{"compound": "BiScS3", "space_group": "No. 11", "method": "r2SCAN meta-GGA", "E_f [eV/atom]": -1.30}
{"compound": "1T-tantalum(IV) sulfide", "system": "+2.4% uniaxial strain parallel to [11-20]", "method": "HSE06+D3(BJ)", "remark": "without LO-TO splitting", "highest Γ-point phonon frequency [cm⁻¹]": 396, "expt.": "unstrained TaS2 (2H, P63/mmc): highest zone-centre phonon = 400 cm⁻¹ (Raman spectroscopy)"}
{"compound": "molybdic oxide (MoO3)", "space_group": "No. 167", "method": "DFT (PBEsol)", "E_f [eV/atom]": -1.90, "expt.": "MoO3 (molybdite, Pnma): formation enthalpy = -745.2 kJ/mol (298 K)"}
{"compound": "AuPS2", "space_group": "No. 6", "system": "(100)-plane biaxial strain: -1%", "method": "rVV10", "minimum optical phonon frequency ω_min at the Γ point (imaginary modes negative) [cm⁻¹]": 94.23}
{"compound": "La3CuSnSe7", "space_group": "No. 173", "system": "(0001)-plane biaxial strain: -2.4%", "method": "r2SCAN meta-GGA", "εs": 15.9}
{"compound": "Cu2CdPbSTe3", "space_group": "No. 8", "system": "cell parameters taken from Cu2CdGeSTe3", "method": "SevenNet-0 (machine-learned potential)", "minimum optical phonon frequency ω_min at the Γ point (imaginary modes negative) [cm⁻¹]": 19.32}
{"compound": "Hf4RhPd", "space_group": "No. 123", "method": "r2SCAN meta-GGA", "theoretical density [g cm⁻³]": 13.49, "average distance from each atom to its closest neighbor [Å]": 2.851, "unit cell dimension a [Å]": 3.250, "c [Å]": 10.76, "average distance from the Pd site to its 12 nearest neighbors [Å]": 2.999}
{"compound": "Sc2MgO4", "space_group": "No. 160", "method": "rigid-ion Morse (force field)", "arithmetic mean of the Voigt and Reuss shear moduli [GPa]": 52.10, "aggregate Young's modulus Y (VRH) [GPa]": 141.2, "elastic tensor component C11 [GPa]": 264.6, "elastic tensor component C12 [GPa]": 197.6, "elastic tensor component C13 [GPa]": 86.13, "elastic tensor component C33 [GPa]": 226.1}
{"compound": "Y2ScInN4", "space_group": "Pmm2", "method": "AK13", "effective mass of electrons [m_e]": 0.40}
{"compound": "rutile stannic oxide", "method": "SOGGA", "atomic volume [Å3/atom]": 12.2, "expt.": "volume = 11.92 Å³/atom (diffraction)"}
{"compound": "Co2SbAsS2", "space_group": "No. 4", "method": "SOGGA11-X", "calculated Eg^dir [eV]": 3.525}
{"compound": "HgPb2ICl3", "space_group": "Cm", "method": "HSE06 hybrid DFT", "calculated energy gap [eV]": 2.36}
{"compound": "B5P3Sb2", "space_group": "R3m", "system": "+3% biaxial strain in the (0001) plane", "method": "DFT-LDA", "atomic volume [Å3/atom]": 14.6}
{"compound": "Ag2ZnSiSe4", "space_group": "No. 121", "system": "cell parameters taken from Ag2ZnSiS4", "method": "r2SCAN+D3(BJ)-ATM", "minimum optical phonon frequency ω_min at the Γ point (imaginary modes negative) [cm⁻¹]": -32.39, "mean clamped-ion dielectric constant": 7.310, "isotropically averaged refractive index n(λ → ∞)": 2.704}
{"compound": "TiV2TaC4", "space_group": "R3m", "method": "HSE06 hybrid DFT", "E_f [eV/atom]": -0.71}
{"compound": "potassium hexaiodotellurate(IV) (K2TeI6)", "space_group": "No. 225", "method": "r2SCAN meta-GGA", "E_f [eV/atom]": -0.99}
{"compound": "Co4P4SeS3", "space_group": "No. 146", "method": "r2SCAN+rVV10", "E_f [eV/atom]": -0.62}
{"compound": "tungsten semicarbide (W2C)", "space_group": "No. 58", "method": "HSE06 hybrid DFT", "near-Fermi-level density of states (DOS, window half-width ≈ 0.2 eV) [states/eV per atom]": 0.389}
{"compound": "AcLaTl2Se2S2", "space_group": "No. 10", "method": "r2SCAN meta-GGA", "orientationally averaged effective hole mass (harmonic average) [m_e]": 0.376, "ω_max(Γ) of the simulation cell [cm⁻¹]": 225.5, "mixing energy relative to AcLaTl2Se4 and AcLaTl2S4 in the P2/m structure [meV per atom]": 3.385}
{"compound": "Cd2SiTe4", "space_group": "No. 121", "method": "r2SCAN meta-GGA", "atomic volume [Å3/atom]": 34.9}
{"compound": "FeSi", "space_group": "Pm-3m", "system": "+1% biaxial strain in the (110) plane", "method": "CHGNet 0.3.0 (machine-learned potential)", "strain energy Es [meV per atom]": 1.568, "avg. in-plane stress (+ = tension) [GPa]": 2.230}
{"compound": "beryllia (BeO)", "space_group": "No. 176", "system": "at a pressure of 4.5 GPa", "method": "r2SCAN meta-GGA", "unit cell dimension a [Å]": 6.341, "c [Å]": 2.731, "theoretical density [g cm⁻³]": 2.621, "average distance from each atom to its closest neighbor [Å]": 1.563, "minimum first-shell distance around O [Å]": 1.563, "distance from oxygen to the furthest atom in its first coordination sphere [Å]": 1.728, "expt.": "BeO (P63mc) at ambient pressure: density = 3000 kg/m³ (300 K)"}
{"compound": "TaCu3", "space_group": "No. 221", "method": "DFT (PBEsol)", "E_f [eV/atom]": 0.35}
{"compound": "caesium peroxide (CsO)", "space_group": "No. 64", "method": "MACE-MPA-0 (machine-learned potential)", "E_f [eV/atom]": -1.12, "expt.": "Cs2O2 (Immm): formation enthalpy = -120.5 kcal/mol"}